In experiments on Ga (Cmcm), the volume is 18.68 Å³/atom (257 K, diffraction). PET-MAD-S 1.6 (machine-learned potential) predicts that elemental gallium (Ga) (space group R3̄m, rhombohedral) has a volume of 21.5 Å³/atom.

DFT-PBEsol predicts that Mn₂CoGe (space group F4̄3m, cubic) (remark: doubtful) has a K_0 of 220 GPa.

DFT-r2SCAN gives MgTl2CdF6 (space group P4/mmm) (at 12 GPa) a calculated VBM–CBM gap of 3.81 eV.

Measurements on unstrained Al2SiO5 (kyanite, P-1) find a band gap of 9.4 eV (300 K, normal-incidence specular reflectance). HSEsol predicts that kyanite (Al₂SiO₅) (-3.6% biaxial strain in the (100) plane, other dimensions held) has a calculated VBM–CBM gap of 8.30 eV.